With HSEsol, we obtain for Yb-211 (CuYb2BaO5) a mean atomic volume of 12.9 Å3/atom. Experimentally, CuYb2BaO5 (Pnma) has a volume of 13.28 Å³/atom (diffraction).
Calculations on Y3Ga5O12 [Ia-3d] with revPBE yield a mean atomic volume of 12.2 Å3/atom. When it is measured, the volume is 11.55 Å³/atom (diffraction).
Calculations on C15 Pt2Ho with AM05 yield a mean atomic volume of 18.0 Å3/atom. Experiment gives Pt2Ho (Fd-3m) a volume of 18.19 Å³/atom (diffraction).
With SCAN, we obtain for CeTe3 (cerium tritelluride) [Cmcm] a mean atomic volume of 31.7 Å3/atom. Experimentally, CeTe3 (Ama2) has a volume of 31.13 Å³/atom (diffraction).
Calculations on MgEu9B20O41S2 [P63/m] with PBEsol, at 300 K with vibrations, on the crystal relaxed again in that yield a mean atomic volume of 10.2 Å3/atom.
With r2SCAN0, we obtain for InLa4SbS9 [P41212] a mean atomic volume of 25.3 Å3/atom. Experimentally, it has a volume of 24.90 Å³/atom (293 K, diffraction).
Calculations on MnP-type NiSi [Pnma] with PBEsol yield a mean atomic volume of 11.8 Å3/atom. In experiments on NiSi (Pnma), the volume is 12.09 Å³/atom (diffraction).
With r2SCAN0, we obtain for A15 V3Ga [Pm-3n] a mean atomic volume of 14.9 Å3/atom.
With optB88-vdW, we obtain for cubanite (CuFe2S3) [Pnma] a mean atomic volume of 18.0 Å3/atom. In the lab, it shows a volume of 18.58 Å³/atom (diffraction).
With revTPSS, we obtain for cesium silver indium chloride double perovskite a mean atomic volume of 29.3 Å3/atom. Measurements on it find a volume of 28.68 Å³/atom (213 K, diffraction).
With B3LYP, we obtain for Heusler Pd2LiGe a mean atomic volume of 14.4 Å3/atom.
Calculations on BaHgS2 (barium mercury sulfide) [Pmc21] with LAK yield a mean atomic volume of 29.7 Å3/atom. Experiment gives it a volume of 27.86 Å³/atom (296 K, diffraction).
Calculations on ZrSeS [P3m1] with r2SCAN+rVV10 yield a mean atomic volume of 24.2 Å3/atom.
Calculations on calcite-type magnesium carbonate with HSE06 yield a mean atomic volume of 9.4 Å3/atom. When it is measured, the volume is 9.32 Å³/atom (diffraction).
Calculations on B27-titanium monoboride with optB88-vdW yield a mean atomic volume of 10.6 Å3/atom. Experimentally, it has a volume of 10.67 Å³/atom (diffraction).
Calculations on seligmannite (CuPbAsS3) with r2SCAN+rVV10 yield a mean atomic volume of 22.4 Å3/atom. Experiment gives it a volume of 22.49 Å³/atom (diffraction).